Ti2InN MAX phase: theory against experiment

### Density
| source | value | notes |
|---|---|---|
| HSE | 6.6 g/cm³ | calculated |
| GGA-PBE | 6.41 g/cm³ | calculated |
| r²SCAN | 6.52 g/cm³ | calculated |
| GGA-PBEsol | 6.652 g/cm³ | calculated |
| r2SCAN+rVV10 | 6.58 g/cm³ | calculated |
| DFT-LDA | 6.837 g/cm³ | calculated |
| expt. | 6.54 g/cm³ | hexagonal, X-ray density |

### Lattice constant c
| source | value | notes |
|---|---|---|
| GGA-PBEsol | 13.89 Å | calculated |
| DFT-LDA | 13.74 Å | calculated |
| GGA-PBE | 14.05 Å | calculated |
| r²SCAN | 14.03 Å | calculated |
| expt. | 13.97 Å | hexagonal |
| expt. | 13.975 Å | powder XRD |
| expt. | 14.021 Å | powder, X-ray diffraction |

### Superconducting temperature
| source | value | notes |
|---|---|---|
| r2SCAN, by McMillan's formula | 1.2 K | calculated |
| anisotropic Eliashberg theory in r2SCAN | 1.9 K | calculated |
| isotropic Eliashberg theory in PBEsol | 0.5 K | calculated |
| isotropic Eliashberg theory in r2SCAN | 1 K | calculated |
| anisotropic Eliashberg theory in PBEsol | 1.3 K | calculated |
| r2SCAN, by Allen and Dynes formula | 1.2 K | calculated |
| r²SCAN | 1 K | calculated |
| expt. | 7.3 K | Cr2AlC type, polycrystal, resistivity |
| expt. | 7.5 K | - |

### Band gap
| source | value | notes |
|---|---|---|
| PBEsol+DMFT | 0.00 eV | calculated |
| PBEsol+SOC | 0.00 eV | calculated |
| GGA-PBEsol | 0.00 eV | calculated |
| OFR2 | 0.00 eV | calculated |
| WC | 0.00 eV | calculated |
| optB86b-vdW | 0.00 eV | calculated |
| r2SCAN+rVV10 | 0.00 eV | calculated |
| GGA-PBE | 0.00 eV | calculated |
| r²SCAN | 0.00 eV | calculated |
| HSE | 0.00 eV | calculated |
| LAK | 0.00 eV | calculated |
| rev-vdW-DF2 | 0.00 eV | calculated |
| DFT-LDA | 0.00 eV | calculated |
| HSEsol | 0.00 eV | calculated |
| expt. | 0 eV | Cr2AlC type, a metal, no gap |

### Lattice constant a
| source | value | notes |
|---|---|---|
| GGA-PBEsol | 3.053 Å | calculated |
| DFT-LDA | 3.028 Å | calculated |
| GGA-PBE | 3.092 Å | calculated |
| r²SCAN | 3.073 Å | calculated |
| expt. | 3.074 Å | powder XRD |